{"formula": "tetragonal Li2CdSiTe4", "sg": "No. 82", "xc": "GGA-PBE", "C13 [GPa]": 21.73, "C33 [GPa]": 35.45, "C44 [GPa]": 15.54}
{"formula": "orthorhombic ordered In0.5Ga0.5P0.5Sb0.5", "sg": "No. 25", "case": "-1.2% biaxial strain in the (100) plane", "xc": "SevenNet-0 (machine-learned potential)", "V/N [Å³ per atom]": 28}
{"formula": "Cu2Al2SbPCl2", "sg": "C2", "case": "+1.6% biaxial strain in the (100) plane, other dimensions held", "xc": "HSE", "computed minimum direct band gap [eV]": 2.320}
{"formula": "hexagonal TaVC2", "sg": "No. 187", "case": "+1% uniaxial strain along [0001]", "xc": "GGA-PBE", "lattice parameter a [Å]": 3.028, "lattice parameter c [Å]": 5.116, "mass per unit volume [g/cm³]": 10.46, "mean NN distance [Å]": 2.140, "minimum first-shell distance around Ta [Å]": 2.222, "maximum first-shell Ta–neighbour separation r_max [Å]": 2.222}
{"formula": "trigonal ordered AlTe0.25Se0.5S0.25", "sg": "No. 156", "xc": "PBE+D3(BJ)", "mass per unit volume [g/cm³]": 3.517, "mean NN distance [Å]": 2.472, "lattice parameter a [Å]": 3.771, "lattice parameter c [Å]": 16.32, "average distance from the Al site to its 4 nearest neighbors [Å]": 2.498}
{"formula": "alpha-V2O5", "sg": "Pmmn", "case": "+3% biaxial strain in the (100) plane", "xc": "r²SCAN", "V/N [Å³ per atom]": 13, "expt.": "unstrained V2O5 (Pmmn): volume = 12.65 Å³/atom (diffraction)"}
{"formula": "tetragonal MnFe3", "sg": "No. 123", "case": "+2% biaxial strain in the (110) plane", "xc": "SevenNet-l3i5 (machine-learned potential)", "remark": "doubtful: it relaxed to a cell whose proportions differ from the given one's by over 8%", "energy relative to the unstrained structure [meV/atom]": 1.485, "average in-plane normal stress (+ tensile, − compressive) [GPa]": 0.491}
{"formula": "B3 ZnO", "xc": "PW91", "V/N [Å³ per atom]": 12, "expt.": "ZnO (P63mc): volume = 11.90 Å³/atom (293 K, diffraction)"}
{"formula": "orthorhombic ZrRu2Nb2N5", "sg": "No. 44", "xc": "MACE-MPA-0 (machine-learned potential)", "ΔHf [eV atom⁻¹]": -0.6}
{"formula": "MnP-type FeAs", "case": "+0.75% biaxial strain in the (100) plane", "xc": "GGA-PBEsol", "remark": "doubtful", "N(E) within ~0.2 eV of EF [states/eV per atom]": 0.372}
{"formula": "VSe2", "case": "two-dimensional structure", "xc": "GGA-PBEsol", "N(E) within ~0.2 eV of EF [states/eV per atom]": 0.574, "spin polarization near the Fermi level [%]": -12.41, "largest atomic spin magnetic moment [μB]": 0.506}
{"formula": "HfTa2Nb2N5", "sg": "R-3m", "xc": "PET-OMat-S (machine-learned potential)", "C44 [GPa]": 152.0}
{"formula": "trigonal Cd2SbBr", "sg": "No. 156", "xc": "PET-OMat-S (machine-learned potential)", "lowest optical-branch frequency at the BZ center (negative for an imaginary mode) [1/cm]": 15.56}
{"formula": "W2S3Te", "sg": "P3m1", "xc": "vdW-DF-C09", "computed electronic band gap [eV]": 0.4}
{"formula": "monoclinic PtNi7Ge2Si6", "sg": "No. 6", "xc": "GGA-PBEsol", "V/N [Å³ per atom]": 13}
{"formula": "AlN", "case": "-0.75% biaxial strain in the (0001) plane", "xc": "GGA-PBE", "V/N [Å³ per atom]": 11, "expt.": "unstrained AlN (P63mc): volume = 10.43 Å³/atom (diffraction)"}